First-principles data

rhombohedral Hf$_{4}$ZnC$_{2}$N (space group No. 166) | r2SCAN | cell volume per atom: 13.9 A^3/atom
Li2MgHfS4 (space group I-4m2) | r2SCAN+rVV10 | cell volume per atom: 17.3 A^3/atom
Zr5As2Te4 (space group R-3m) | r2SCAN+D4 | cell volume per atom: 24.6 A^3/atom
CoGe2 (space group Cmce) | r2SCAN | cell volume per atom: 14.1 A^3/atom
Ti4CuGa5 (space group P4/m) | r2SCAN | cell volume per atom: 15.1 A^3/atom
tetragonal Sc$_{4}$IrIn$_{3}$ (space group No. 123) | r2SCAN | cell volume per atom: 20.9 A^3/atom
CdGa4P4S (space group Cm) | HSE06 | cell volume per atom: 21.3 A^3/atom
monoclinic InBrF$_{2}$ (space group No. 12) | HSE06+D3 | cell volume per atom: 20.7 A^3/atom
triclinic InSe$_{3}$ (space group No. 1) | r2SCAN | cell volume per atom: 30.5 A^3/atom
monoclinic Bi$_{3}$Te$_{2}$Se$_{2}$ (space group No. 12) | r2SCAN+rVV10 | cell volume per atom: 32.9 A^3/atom
monoclinic Mg$_{2}$WN$_{3}$ (space group No. 15) | r2SCAN | cell volume per atom: 11.8 A^3/atom
orthorhombic Ag$_{2}$HgSiO$_{4}$ (space group No. 42) | r2SCAN+rVV10 | cell volume per atom: 14.1 A^3/atom
trigonal MnSb$_{2}$O$_{6}$ (space group No. 150) | r2SCAN+U | cell volume per atom: 11.9 A^3/atom [expt.: volume 11.73 Å³/atom (diffraction)]
Ta5As4 (space group I4/m) | r2SCAN+rVV10 | cell volume per atom: 18.3 A^3/atom [expt.: volume 18.29 Å³/atom (diffraction)]
orthorhombic TiGeTe$_{4}$ (space group No. 36) | HSE06+D3 | cell volume per atom: 25.6 A^3/atom
Ti4Fe (space group I4/m) | r2SCAN | cell volume per atom: 15.5 A^3/atom
DyVO3 (space group Pnma) | r2SCAN | cell volume per atom: 11.2 A^3/atom
Hf2O(PO4)2 (space group Cmce) | r2SCAN | cell volume per atom: 13.1 A^3/atom
orthorhombic Y$_{3}$ThN$_{4}$ (space group No. 65) | r2SCAN | cell volume per atom: 15.4 A^3/atom
Mn5PdS8 (space group F-43m) | r2SCAN | cell volume per atom: 18.2 A^3/atom
SrLaMnNbO6 (space group Pc) | r2SCAN | cell volume per atom: 13.2 A^3/atom
Cu2Te3 (space group C2/m) | rev-vdW-DF2 | cell volume per atom: 23.2 A^3/atom
monoclinic In$_{2}$V$_{2}$O$_{7}$ (space group No. 12) | r2SCAN+U | cell volume per atom: 13.4 A^3/atom
Ti4BN2 (space group Cmcm) | r2SCAN | cell volume per atom: 11.0 A^3/atom
PbAu3O6 (space group R-3) | r2SCAN | cell volume per atom: 14.0 A^3/atom
tetragonal Ca$_{2}$Pd$_{6}$As$_{2}$P$_{3}$ (space group No. 139) | r2SCAN | cell volume per atom: 17.1 A^3/atom
monoclinic W$_{2}$O$_{3}$I$_{4}$ (space group No. 12) | r2SCAN+rVV10 | cell volume per atom: 26.5 A^3/atom
tetragonal Cu$_{4}$GeO$_{4}$ (space group No. 86) | r2SCAN | cell volume per atom: 12.1 A^3/atom
tetragonal Ni$_{4}$Zn$_{3}$Ge (space group No. 139) | r2SCAN | cell volume per atom: 11.7 A^3/atom
cubic Ca$_{3}$SnTe$_{4}$ (space group No. 221) | r2SCAN+rVV10 | cell volume per atom: 32.0 A^3/atom
CuIn2PS2 (space group I-4m2) | r2SCAN | cell volume per atom: 22.7 A^3/atom
monoclinic OsSbTe (space group No. 14) | r2SCAN | cell volume per atom: 22.5 A^3/atom